| compound | symmetry | system | method | remark | result | experiment |
|---|---|---|---|---|---|---|
| Ag6TaSb | P4/mmm | - | MACE-MPA-0 (machine-learned potential) | without LO-TO splitting | maximum zone-center phonon frequency (no LO-TO splitting) 136 1/cm | - |
| SnMgNa2SSe3 | Cm | - | PBEsol | - | atomic volume 28.6 Å³ per atom | - |
| L11 CuPt | - | (10-10) biaxial strain, ε = +0.8% | PBEsol | - | theoretical band-gap energy 0.00 eV | - |
| BiSnAg | P4_2/mmc | - | SevenNet-0 (machine-learned potential) | - | atomic volume 28.3 Å³ per atom | - |
| AgCo2S4 | Fd-3m | - | SevenNet-0 (machine-learned potential) | - | atomic volume 16.7 Å³ per atom | - |
| Mg2Ba2SiGe | Pmc2_1 | - | MACE-MPA-0 (machine-learned potential) | - | atomic volume 28.6 Å³ per atom | - |
| B20 RuGe | P213 | - | PBEsol | doubtful: the gap is so narrow that the bands may be crossed or inverted | theoretical band-gap energy 0.13 eV | band gap = 0.15 eV (B20 cubic, ceramic, electrical resistivity) |
| In2Ba3O6 | I4/mmm | -1.5% strain applied along the [100] axis | mTASK | - | theoretical band-gap energy 2.16 eV | unstrained In2Ba3O6 (tetragonal, I4/mmm): band gap = 2.8 eV (powder) |
| NbZrF6 | Fm-3m | - | SevenNet-0 (machine-learned potential) | - | atomic volume 19.2 Å³ per atom | - |
| InSeF | C2/m | - | SevenNet-0+D3(BJ) (machine-learned potential) | without LO-TO splitting | maximum zone-center phonon frequency (no LO-TO splitting) 361 1/cm | - |
| HfKS2 | R-3m | - | r²SCAN | - | mass per unit volume 5.344 g/cm³; nearest-neighbor distance averaged over all atoms 2.714 angstrom; unit-cell edge length a 3.700 angstrom; cell parameter along the c axis 22.14 angstrom; average Hf-site bond length (6 nearest neighbors) 2.590 angstrom | - |
| Pd8Fe | I4/mmm | - | SevenNet-l3i5 (machine-learned potential) | - | atomic volume 14.9 Å³ per atom | - |
| TiCr4C5 | R-3m | - | PET-OMat-S (machine-learned potential) | - | E_form -0.08 eV/atom | - |
| GeIBr2 | C2/m | P = 3 GPa | GLLB-SC | - | electron effective mass 0.72 m₀ | - |
| NiAgIr6 | P4/mmm | on the lattice of PtAgIr6 | PET-OMat-S (machine-learned potential) | - | bulk elastic modulus 221 GPa | - |
| Ru3PuB2 | P6/mmm | - | HSE06 | - | average DOS within approximately ±0.2 eV of the Fermi level 0.601 states/eV per atom; spin polarization ratio near the Fermi energy 57.15 %; largest atomic spin magnetic moment 4.729 μB | - |
| MoV2WSe8 | Cm | -2.4% biaxial strain parallel to (100), zero out-of-plane strain | rev-vdW-DF2 | - | average DOS within approximately ±0.4 eV of the Fermi level 0.468 states/eV per atom; strain-induced change in total energy 16.05 meV/atom; mean in-plane stress σ_∥ (positive = tensile) -5.645 GPa | - |
| Co2MnTi | P4/mmm | - | LDA (VWN) | - | average DOS within approximately ±0.2 eV of the Fermi level 0.662 states/eV per atom; ⟨v_F⟩ 2.724 10⁵ m/s; spin polarization ratio near the Fermi energy -10.43 %; largest atomic spin magnetic moment 2.870 μB | - |
| YCa3NP2 | Immm | [001] axis strained by +1.5%, remaining dimensions unchanged | HSE06 | - | theoretical direct gap E_g,dir 1.675 eV | - |
| tetragonal RuTa | - | - | SCAN | - | theoretical band-gap energy 0.00 eV | - |
| Sn2Ge11Si | R3m | - | SOGGA | doubtful: it includes the strain energy of another functional's geometry | E_form 0.06 eV/atom | - |
| ReCoAs2 | P6_3/mmc | - | HSE12s | doubtful: it relaxed to a cell whose proportions differ from the given one's by over 8% | single-crystal elastic constant C33 278.7 GPa; single-crystal elastic constant C44 155.6 GPa; ν_H 0.322 | - |
| In3YGe4O14 | R-3m | - | HSE06 | - | atomic volume 10.6 Å³ per atom | - |
| Ga4NP3 | P3m1 | P = 12 GPa | r²SCAN | - | unit-cell edge length a 3.567 angstrom; cell parameter along the c axis 11.82 angstrom; mass per unit volume 4.921 g/cm³; nearest-neighbor distance averaged over all atoms 2.140 angstrom; d_min(Ga–first shell) 1.923 angstrom; longest Ga bond length in the first coordination shell 2.284 angstrom | - |